DFT results

PtYSbO6 (P312) by PBEsol => cell volume per atom 12.7 Å³/atom
tripod kagome Mg2Nd3Sb3O14 by r2SCAN => cell volume per atom 12.8 Å³/atom
Al16Mg5O3 (I4mm) by r2SCAN => cell volume per atom 15.1 Å³/atom
La8BiS7 (Fm-3m) by r2SCAN => cell volume per atom 27.0 Å³/atom
Ti2Ta2O9 (C2/m) by r2SCAN => cell volume per atom 12.5 Å³/atom
Pb6TiO8 (P21) by r2SCAN => cell volume per atom 19.7 Å³/atom
In3KCl6 (Pmc21) by r²SCAN+rVV10 => cell volume per atom 28.5 Å³/atom
In3O4 (Fd-3m) by r2SCAN => cell volume per atom 14.2 Å³/atom
Zn2LaSi2 (I4/mmm) by r2SCAN => cell volume per atom 18.6 Å³/atom
MoTa4In4Se10 (R3m) by rev-vdW-DF2 => cell volume per atom 23.3 Å³/atom
YO2F (P-421m) by r²SCAN+rVV10 => cell volume per atom 11.3 Å³/atom
WScO4 (C2/m) by r2SCAN => cell volume per atom 11.5 Å³/atom
MoO2F (P4/mmm) by r²SCAN+rVV10 => cell volume per atom 14.3 Å³/atom
MgCo6Ge2Si4 (P6/mmm) by PBEsol => cell volume per atom 11.9 Å³/atom
Al4FeMnN6 (R3m) by PBEsol => cell volume per atom 10.1 Å³/atom
Ni5Te4 (Pmm2) by r2SCAN => cell volume per atom 19.1 Å³/atom
Ba5Nb2O9 (P63/mmc) by HSE06 => cell volume per atom 18.3 Å³/atom
KInThCl6 (P-62c) by r²SCAN+rVV10 => cell volume per atom 26.1 Å³/atom
Al3GaP2S3 (P21) by r²SCANh => cell volume per atom 21.5 Å³/atom
InAl2F7 (Pmc21) by r2SCAN => cell volume per atom 12.5 Å³/atom
AlGaO3 (Pna21) by r2SCAN => cell volume per atom 9.6 Å³/atom
WZrO4 (C2/m) by r²SCAN+U => cell volume per atom 12.3 Å³/atom
rock-salt CaTe (Fm-3m) by r²SCANh => cell volume per atom 32.5 Å³/atom [expt.: volume 31.93 Å³/atom (diffraction)]
GeAs (P63/mmc) by HSE06+D3 => cell volume per atom 23.0 Å³/atom
nasonite (Pb6Ca4Si6O21Cl2) by r²SCAN+rVV10 => cell volume per atom 14.8 Å³/atom [expt.: volume 14.97 Å³/atom (diffraction)]
ordered Na0.5Li0.5BaBS3 (P21/c) by HSE06 => cell volume per atom 24.4 Å³/atom
Al3Zn3Ag5 (P3m1) by r2SCAN => cell volume per atom 16.5 Å³/atom
CuLiO (I4/mmm) by r2SCAN => cell volume per atom 11.3 Å³/atom [expt.: volume 11.50 Å³/atom (diffraction)]
BiSn5Rh6 (P-6) by r2SCAN => cell volume per atom 19.8 Å³/atom
Cu3GeSe4 (I-42m) by r2SCAN => cell volume per atom 21.1 Å³/atom
Cs3AsS3 (P213) by r²SCAN+rVV10 => cell volume per atom 37.0 Å³/atom
YSi2 (Cmmm) by r2SCAN => cell volume per atom 19.3 Å³/atom [expt.: YSi2 (P6/mmm): volume 17.71 Å³/atom (diffraction)]